Q: What does DFT (LDA) give for MgZn4SSe4 (I-4m2) (+2% uniaxial strain along [001])?
A: The cell volume per atom is 22.4 Å³/atom.

Task: estimate the MS0 result for BaPtSe6 (P-1, #2).
Answer: cell volume per atom 34.6 Å³/atom

Task: estimate the hybrid DFT (HSE06) result for YCuOSe (P4/nmm, #129) (at 10 gigapascals).
Answer: cell volume per atom 15.0 Å³/atom

Q: What does DFT-PBEsol give for BaMgSi (P4/nmm, #129)?
A: The cell volume per atom is 27.2 Å³/atom.
Experiment gives it a volume of 27.88 Å³/atom (diffraction).